Computed values

Calculations on cubic FeNbF6 [Fm-3m, No. 225] with PET-OMat-S (machine-learned potential) yield a polycrystalline P-wave velocity of 5.670 km s⁻¹, a polycrystalline transverse sound velocity of 2.678 km s⁻¹ and an elastic-constant Debye temperature TD of 348.3 K.
Calculations on cubic ZrRuCoGa [F-43m, No. 216] with PET-OMat-S (machine-learned potential) yield a polycrystalline P-wave velocity of 5.625 km s⁻¹, a polycrystalline transverse sound velocity of 2.972 km s⁻¹ and an elastic-constant Debye temperature TD of 402.9 K.
With DFT (PBEsol), we obtain for NaCd2GaSeS3 [Cm] a polycrystalline P-wave velocity of 4.005 km s⁻¹, a polycrystalline transverse sound velocity of 1.861 km s⁻¹ and an elastic-constant Debye temperature TD of 214.6 K.
Calculations on monoclinic WNi2Pd2 [Cm, No. 8] with hybrid DFT (HSE06) yield a polycrystalline P-wave velocity of 5.165 km s⁻¹, a polycrystalline transverse sound velocity of 2.551 km s⁻¹ and an elastic-constant Debye temperature TD of 361.7 K.
With DFT (PBEsol), we obtain for triclinic Mg3Hf4Zr2 [P-1, No. 2] a polycrystalline P-wave velocity of 4.225 km s⁻¹, a polycrystalline transverse sound velocity of 2.471 km s⁻¹ and an elastic-constant Debye temperature TD of 290.1 K.
Calculations on monoclinic Y3Sc5O4 [C2, No. 5] with DFT (PBEsol) yield a polycrystalline P-wave velocity of 6.348 km s⁻¹, a polycrystalline transverse sound velocity of 3.621 km s⁻¹ and an elastic-constant Debye temperature TD of 467.6 K.
Calculations on monoclinic AgAuBi2O4 [C2/m, No. 12] with hybrid DFT (HSE06) yield a polycrystalline P-wave velocity of 2.870 km s⁻¹, a polycrystalline transverse sound velocity of 1.523 km s⁻¹ and an elastic-constant Debye temperature TD of 191.6 K.
Calculations on gallium antimonide with PET-OMAD-S (machine-learned potential) yield a polycrystalline P-wave velocity of 3.861 km s⁻¹, a polycrystalline transverse sound velocity of 2.172 km s⁻¹ and an elastic-constant Debye temperature TD of 235.5 K. In the lab, it shows a longitudinal speed of sound of 4.3 km/s, a transverse speed of sound of 2.52 km/s and a Debye temperature of 267 K (sphalerite, 298 K).
With CAM-B3LYP, we obtain for cubic Rb2CdZnF6 [Fm-3m, No. 225] a polycrystalline P-wave velocity of 4.818 km s⁻¹, a polycrystalline transverse sound velocity of 2.534 km s⁻¹ and an elastic-constant Debye temperature TD of 337.9 K.
Calculations on monoclinic In2Ga2AsSb2P [Pm, No. 6] with DFT (PBEsol) yield a polycrystalline P-wave velocity of 4.119 km s⁻¹, a polycrystalline transverse sound velocity of 2.272 km s⁻¹ and an elastic-constant Debye temperature TD of 249.8 K.
With PET-MAD-S 1.6 (machine-learned potential), we obtain for Nb3Mo [Fm-3m] a polycrystalline P-wave velocity of 4.315 km s⁻¹, a polycrystalline transverse sound velocity of 1.826 km s⁻¹ and an elastic-constant Debye temperature TD of 236.9 K. Experimentally, Nb3Mo (alloy, Im-3m) has a Debye temperature of 305 K (calorimetric, low-temperature specific heat).
With PET-OMat-S (machine-learned potential), we obtain for AuGeSb [P213] a polycrystalline P-wave velocity of 3.175 km s⁻¹, a polycrystalline transverse sound velocity of 1.380 km s⁻¹ and an elastic-constant Debye temperature TD of 163.3 K.